* NaLi2LaP2 (P-3m1): HSE06 hybrid DFT energy of formation -1.06 eV/atom
* CoPtCu (Imm2): DFT-LDA (remark: doubtful: it includes the strain energy of another functional's geometry) energy of formation 0.01 eV/atom
* scandium gallium silicide (Sc$_4$Ga$_7$Si) (No. 8): r2SCAN meta-GGA energy of formation -0.45 eV/atom
* Au3Ag2 (Immm): DFT (PBEsol) energy of formation -0.05 eV/atom
* Hf$_2$WPd intermetallic (No. 123): DFT (PBEsol) energy of formation -0.36 eV/atom
* Sr$_2$Ir intermetallic (No. 225): r2SCAN meta-GGA energy of formation -0.11 eV/atom
* tantalum titanium carbide (TaTiC) (No. 59): DFT (PBEsol) energy of formation -0.62 eV/atom
* rock salt strontium oxide (No. 225): WC energy of formation -2.98 eV/atom; vs measured: formation enthalpy = -592 kJ/mol (298 K, Kubaschewski thermochemical tables)
* NaGaO2 (R-3m): HSE06 hybrid DFT energy of formation -1.61 eV/atom
* In4PAsSb2 (Pmm2): PET-OMat-S+D3(BJ) (machine-learned potential) energy of formation -0.08 eV/atom
* Na$_6$OPo$_2$ (No. 164): r2SCAN meta-GGA energy of formation -1.09 eV/atom
* Ti4AlAsN2 (P-6m2): DFT (PBEsol) energy of formation -1.35 eV/atom
* nickel cobalt sulfide (NiCoS$_2$) (No. 115): SOGGA (remark: not the ground state; doubtful: it includes the strain energy of another functional's geometry) energy of formation -0.38 eV/atom
* ordered Ta$_{0.5}$Nb$_{1.5}$Ru$_3$ (No. 38): DFT (PBEsol) energy of formation -0.13 eV/atom
* Ti$_5$Sn intermetallic (No. 65): GAM energy of formation -0.19 eV/atom
* MgSiAs2 (Pna21): r2SCAN meta-GGA energy of formation -0.42 eV/atom
* ordered In$_{0.5}$Ga$_{0.5}$Se$_{0.75}$Te$_{0.25}$ (No. 8): DFT-LDA (remark: doubtful: it includes the strain energy of another functional's geometry) energy of formation -0.42 eV/atom
* BaSrMgP2 (Cm): r2SCAN meta-GGA energy of formation -1.21 eV/atom
* GaAl$_3$BAs$_5$ (No. 160): DFT (PBEsol) energy of formation -0.20 eV/atom
* ordered MnCoHf$_{0.5}$Zr$_{0.5}$Si$_2$ (No. 21): r2SCAN meta-GGA energy of formation -0.53 eV/atom
* LaMg2Zn2 (I4/mmm): DFT (PBEsol) energy of formation -0.21 eV/atom
* ordered Rb$_{0.5}$Na$_{0.5}$AgSe (No. 164): PET-MAD-S 1.6 (machine-learned potential) energy of formation -0.78 eV/atom
* strontium tin carbide (SrSnC) (No. 129): DFT (PBEsol) energy of formation 0.32 eV/atom
* nickel antimonide (Ni$_3$Sb) (No. 139): r2SCAN meta-GGA energy of formation -0.08 eV/atom; vs measured: Ni3Sb (δ, Pmmn): formation enthalpy = -75.3 kJ/mol, or -0.195 eV/atom